First-principles data

PET-OMat-S (machine-learned potential) gives cobalt monoboride (CoB) (Cmcm, #63) (remark: without LO-TO splitting) a highest-frequency Γ mode without LO–TO splitting of 679 1/cm. PET-MAD-S 1.6 (machine-learned potential) predicts that trigonal barium silicide (P-3m1, #164) ((0001) biaxial strain, ε_∥ = -4.5%, ε_⊥ = 0) (remark: without LO-TO splitting) has a highest-frequency Γ mode without LO–TO splitting of 500 1/cm. As measured, BaSi2 (orthorhombic, Pnma) has a highest zone-centre phonon of 486 cm⁻¹ (film, Raman microscopy). DFT (LDA) predicts that Ga₂AsBr (R3m, #160) ((0001) biaxial strain, ε = -0.5%) (remark: without LO-TO splitting) has a highest-frequency Γ mode without LO–TO splitting of 288 1/cm. DFT-PBE predicts that K₂Ag₂SeTe (P4mm, #99) (under uniaxial strain of +0.8% in the [001] direction) (remark: without LO-TO splitting) has a highest-frequency Γ mode without LO–TO splitting of 130 1/cm. SevenNet-l3i5 (machine-learned potential) gives Ga2GeSiO7 (Cm) (remark: without LO-TO splitting) a highest-frequency Γ mode without LO–TO splitting of 1008 1/cm. PET-OMAD-S (machine-learned potential) gives hcp copper (at 6 GPa) (remark: without LO-TO splitting) a highest-frequency Γ mode without LO–TO splitting of 278 1/cm. PET-OMAD-S (machine-learned potential) predicts that HgCdSTe (P3m1) (+1.5% uniaxial strain along [11-20], other dimensions held) (remark: without LO-TO splitting) has a highest-frequency Γ mode without LO–TO splitting of 232 1/cm. SevenNet-l3i5 (machine-learned potential) predicts that SnGeO₄ (Cmmm, #65) ((001) biaxial strain, ε = +2%) (remark: without LO-TO splitting) has a highest-frequency Γ mode without LO–TO splitting of 721 1/cm. SevenNet-l3i5 (machine-learned potential) predicts that LuPd4P2 (P42/mnm) (remark: without LO-TO splitting) has a highest-frequency Γ mode without LO–TO splitting of 335 1/cm. PET-MAD-S 1.6 (machine-learned potential) gives rock salt aluminium nitride ((111) biaxial strain, ε_∥ = +1.6%, ε_⊥ = 0) (remark: without LO-TO splitting) a highest-frequency Γ mode without LO–TO splitting of 404 1/cm. Experimentally, AlN (F-43m) has a highest zone-centre phonon of 646 cm⁻¹ (film, infrared spectroscopic ellipsometry). PET-OMat-S (machine-learned potential) gives CoTiAl₂ (R3m, #160) (remark: without LO-TO splitting) a highest-frequency Γ mode without LO–TO splitting of 318 1/cm. PET-OMat-S (machine-learned potential) gives FeSb3 (Im-3) (remark: without LO-TO splitting) a highest-frequency Γ mode without LO–TO splitting of 251 1/cm. AM05 gives SnSi₃ (R3m, #160) (under uniaxial strain of +1.5% in the [11-20] direction) (remark: without LO-TO splitting) a highest-frequency Γ mode without LO–TO splitting of 468 1/cm. DFT-r2SCAN predicts that LaIrSi3 (I4mm) (remark: without LO-TO splitting) has a highest-frequency Γ mode without LO–TO splitting of 379 1/cm. PET-OMat-S (machine-learned potential) predicts that Li6CoBi2 (P-62m) (remark: without LO-TO splitting) has a highest-frequency Γ mode without LO–TO splitting of 385 1/cm. MACE-MPA-0 (machine-learned potential) gives rock salt strontium monotelluride ((001) biaxial strain, ε = +1.6%) (remark: without LO-TO splitting) a highest-frequency Γ mode without LO–TO splitting of 114 1/cm. DFT-PBE predicts that Hg₂SSe (P3m1, #156) (remark: without LO-TO splitting) has a highest-frequency Γ mode without LO–TO splitting of 227 1/cm. MACE-MPA-0 (machine-learned potential) gives PbBi₂SnO₆ (R32, #155) (remark: without LO-TO splitting) a highest-frequency Γ mode without LO–TO splitting of 557 1/cm. DFT-PBEsol predicts that LiCaMg₂ (P4/mmm, #123) ((001) biaxial strain, ε_∥ = +3.6%, ε_⊥ = 0) (remark: without LO-TO splitting) has a highest-frequency Γ mode without LO–TO splitting of 295 1/cm. PET-OMat-S (machine-learned potential) gives RuCuAl₂ (P4/mmm, #123) ((100) biaxial strain, ε = -1%) (remark: without LO-TO splitting) a highest-frequency Γ mode without LO–TO splitting of 424 1/cm. PBE+D3(BJ) gives Al₄Te₂SeS (P3m1, #156) (at 0.5 GPa) (remark: without LO-TO splitting) a highest-frequency Γ mode without LO–TO splitting of 460 1/cm. DFT-PBE predicts that In4AsSb3 (P-4m2) (at 1 GPa) (remark: without LO-TO splitting) has a highest-frequency Γ mode without LO–TO splitting of 189 1/cm. DFT-PBEsol gives c-Zr3N4 (I-43d) (remark: without LO-TO splitting) a highest-frequency Γ mode without LO–TO splitting of 651 1/cm. SevenNet-l3i5 (machine-learned potential) gives ruthenium monoaluminide (RuAl) (P-6m2, #187) (remark: without LO-TO splitting) a highest-frequency Γ mode without LO–TO splitting of 369 1/cm. DFT-PBE predicts that silver diphosphide (AgP₂) (P2₁/c, #14) (applied [001]–[010] shear of +3%) (remark: without LO-TO splitting) has a highest-frequency Γ mode without LO–TO splitting of 454 1/cm. PW91 predicts that YPtBi (F-43m) (+0.8% uniaxial strain along [001]) (remark: without LO-TO splitting) has a highest-frequency Γ mode without LO–TO splitting of 154 1/cm. MACE-MPA-0 (machine-learned potential) gives Y₃AlN₄ (R-3m, #166) (at the lattice parameters of Y₃ScN₄) (remark: without LO-TO splitting) a highest-frequency Γ mode without LO–TO splitting of 543 1/cm. revPBE+D3(BJ) gives zinc germanium dinitride (ZnGeN₂) (R3m, #160) (applied [11-20]–[1-100] shear of +1.5%) (remark: without LO-TO splitting) a highest-frequency Γ mode without LO–TO splitting of 753 1/cm. Measurements on unstrained ZnGeN2 (Pna21) find a highest zone-centre phonon of 785.9 cm⁻¹ (single crystal, polarized micro-Raman). rev-vdW-DF2 gives InGa2P2As (P3m1) (remark: without LO-TO splitting) a highest-frequency Γ mode without LO–TO splitting of 336 1/cm. DFT-PBEsol predicts that InAlAsSb (P3m1, #156) (+1% strain along [11-20], no Poisson relaxation) (remark: without LO-TO splitting) has a highest-frequency Γ mode without LO–TO splitting of 289 1/cm. GFN1-xTB (tight binding) predicts that tungstenite (tungsten disulphide) (P6₃/mmc, #194) (remark: doubtful: it relaxed to a cell whose proportions differ from the given one's by over 8%; without LO-TO splitting) has a highest-frequency Γ mode without LO–TO splitting of 450 1/cm. Experiment gives it a highest zone-centre phonon of 438.3 cm⁻¹ (powder, 300 K, infrared reflectance). DFT-PBEsol predicts that B₄P₂AsSb (Pmm2, #25) (remark: without LO-TO splitting) has a highest-frequency Γ mode without LO–TO splitting of 733 1/cm.